Ruddlesden-Popper O4Sr2Zr (I4/mmm, tetragonal) by derived from perturbation theory for the dielectric response (r2SCAN) -> largest principal refractive index 1.99, largest principal Born charge of Zr 5.81 e
tetragonal Ba3Ge6Mg8 (I4/mmm, tetragonal) by r²SCAN -> density 4.07 g/cm³, energy above competing phases 4 meV/atom, cohesive energy 3.05 eV/atom, states at Fermi level 0.05 per eV per atom
trigonal Bi2FSnTe2 (P-3m1, trigonal) by r²SCAN -> calculated least direct gap 0.38 eV
hexagonal AlC6SiSr2 (P-6m2, hexagonal), wavelength: 532, thickness: 10 by GGA-PBEsol -> chroma C* 15, share of sunlight that a flat surface absorbs 51 %, transmittance of daylight through a film 10 nm thick 48 %, width of the hyperbolic range of photon energy 0.00 eV, contrast of the reflectance between polarisations at 532 nm 11 points
antiperovskite La3NSn by r²SCAN -> energy of formation -1.15 eV per atom
Na20Sr6P3 (P-3) by GGA-PBEsol -> density 1.63 g/cm³, states at Fermi level 0.43 per eV per atom
Lu2NiCO2 (Immm) by r2SCAN+rVV10 -> largest atomic moment 0.63 μB, magnetisation 0.00 T, lead of parallel spins over the best other order -39 meV per magnetic atom
TlAsO4 (I-4) by r²SCAN -> calculated band gap 2.01 eV
Sn2OF2 (P21/m) by r2SCAN+rVV10 -> volume 16.3 Å³ per atom [experiment: Sn2OF2 (C2/m): volume = 18.87 Å³/atom (diffraction)]
tetragonal AgPrSb2 (P4/nmm, tetragonal) by a learned potential, at 300 K with vibrations, on a structure that the potential relaxed and DFT didn't -> volume at 300 K with vibrations by a learned potential 25.19 Å³ per atom
orthorhombic Lu2Ni2Pb (Cmmm, orthorhombic), wavelength: 633, thickness: 10 by r2SCAN+rVV10 -> yellowness b* 0.00, chroma C* 6, share of sunlight that a flat surface absorbs 40 %, transmittance of daylight through a film 10 nm thick 33 %, width of the hyperbolic range of photon energy 0.00 eV, contrast of the reflectance between polarisations at 633 nm 19 points
orthorhombic CsPPbSe4 (Pnma, orthorhombic) by r2SCAN+rVV10 -> energy of formation -0.70 eV per atom
cubic AsPd2 (Fm-3m, cubic) by GGA-PBEsol -> energy of formation -0.32 eV per atom
triclinic B2Li4O9Si2 (P1, triclinic) by r²SCAN -> calculated band gap 6.88 eV
LuTi2Ga4 (I4/mmm) by r²SCAN -> net moment 0.00 μB per atom
monoclinic C48CdCs6 (P2/m, monoclinic) by GGA-PBEsol -> energy of formation -0.05 eV per atom
Pd2SbTe (P-6m2) by r²SCAN -> net moment 0.00 μB per atom
monoclinic Br2Cr (C2/m, monoclinic) by r2SCAN+rVV10 -> density-of-states mass of the electrons 4.59 mₑ, electron mass in the lightest direction 0.78 mₑ, electrons' distance to the next band at their edge 2.02 eV, density-of-states mass of the holes 5.04 mₑ, hole mass in the lightest direction 1.32 mₑ, hole mass in the heaviest direction 10.52 mₑ
proton-ordered ice Ic (H2O) by r2SCAN+D4 -> energy of formation -1.06 eV per atom [experiment: H2O (ice I (hexagonal), P63/mmc): formation enthalpy = -292.72 kJ/mol (273 K)]
ilmenite-type LiO3Ta by HSE06, on the structure from PBE0, of the electrons alone, at long wavelengths -> refractive index in HSE06 1.916, birefringence in HSE06 0.291 [experiment: LiO3Ta (R3c): refractive index = 2.227 (at 488 nm), size of the birefringence = 0.006 (single crystal, at 589 nm)]
orthorhombic Cl3OW (Imm2, orthorhombic) by r2SCAN+rVV10 -> volume 22.4 Å³ per atom
triclinic Hg3I2In2Se5 (P1, triclinic) by r2SCAN+rVV10 -> hole mass in the heaviest direction 1.64 mₑ, holes' distance to the next band at their edge 0.06 eV, electrons' least distance to the next band, among the states near their edge 1.96 eV, holes' least distance to the next band, among the states near their edge 0.00 eV, distance from the electrons' edge to the other spin's 0.00 eV, distance from the holes' edge to the other spin's 0.00 eV
rhombohedral CFO3Rb3 (R-3c, rhombohedral) by r²SCAN -> static permittivity 6.8
orthorhombic BClHf (Cmcm, orthorhombic) by r2SCAN+rVV10 -> density 7.58 g/cm³, cohesive energy 6.10 eV/atom, states at Fermi level 0.162 per eV per atom
cubic FK4Se4Ta (P-43m, cubic) by r2SCAN with independent particles and HSE06's gap -> electronic permittivity by independent particles 3.81, Abbe number 9.9, spread of the onset of absorption between polarisations 0.00 eV, absorption coefficient at 589 nm 0.00 per μm
orthorhombic RbSb3Te5 (Pnma, orthorhombic) by r2SCAN+rVV10 -> density 5.55 g/cm³, energy above competing phases -1 meV/atom, cohesive energy 2.76 eV/atom
monoclinic Cu3Se2Tl (C2/m, monoclinic) by r²SCAN -> net moment 0.00 μB per atom
Ba2GeSb4S10 (P42/mbc) by r2SCAN+rVV10 -> density 4.35 g/cm³, energy above competing phases -5 meV/atom, cohesive energy 3.88 eV/atom [experiment: Ba2GeSb4S10 (tetragonal): density = 4.395 g/cm³ (calculated from X-ray cell)]
orthorhombic HoNaO6Ti2 (Pmn2_1, orthorhombic) by GGA-PBEsol -> volume 10.8 Å³ per atom
La4InAl3 (Amm2) by GGA-PBEsol -> logarithmic mean energy of the phonons that couple 11.0 meV, product of λ and the phonons' mean square energy 54 meV²
RbNaCu2Br4 (I222) by r²SCAN -> volume 31.2 Å³ per atom
rhombohedral Cu3S8 (R-3, rhombohedral) by r²SCAN -> lowest plasma frequency of any direction 4.04 eV, highest plasma frequency of any direction 4.21 eV, root-mean-square Fermi velocity 4.14 10⁵ m/s, resistivity times mean free path 12.6 10⁻¹⁶ Ω m², resistivity times mean free path, along the best axis 12.2 10⁻¹⁶ Ω m², resistivity times mean free path, along the worst axis 13.3 10⁻¹⁶ Ω m²